RhTe in R-3m by vdW-DF-cx => V/N 21.9 Å³/atom; vs expt.: RhTe (P63/mmc): volume 19.51 Å³/atom (diffraction)
Rb2Mo3O12Te in P31c, #159 by r2SCAN => V/N 15.8 Å³/atom